According to DFT (r2SCAN), PrZn3MnN4 in P-1 has a cell volume per atom of 12 Å³/atom. According to DFT (r2SCAN), Co3SnSi in Pmc21 has a cell volume per atom of 13 Å³/atom. According to r2SCAN+rVV10, neodymium disulfide (NdS2) in P21/c has a cell volume per atom of 22 Å³/atom. Measurements on NdS2 (P4/nmm) find a volume of 21.65 Å³/atom (diffraction). At the DFT (r2SCAN) level, CuCr4VS8 in P3m1 shows a cell volume per atom of 17 Å³/atom. According to r2SCAN+rVV10, Y2Mn2Te5 in Cm has a cell volume per atom of 33 Å³/atom. According to DFT (r2SCAN), Ti9C2O4 in P-3c1 has a cell volume per atom of 11 Å³/atom. At the r2SCAN+U level, CuCo3O4 in R-3m shows a cell volume per atom of 11 Å³/atom. According to r2SCAN+rVV10, MgZr2SnO6 in P-1 has a cell volume per atom of 13 Å³/atom.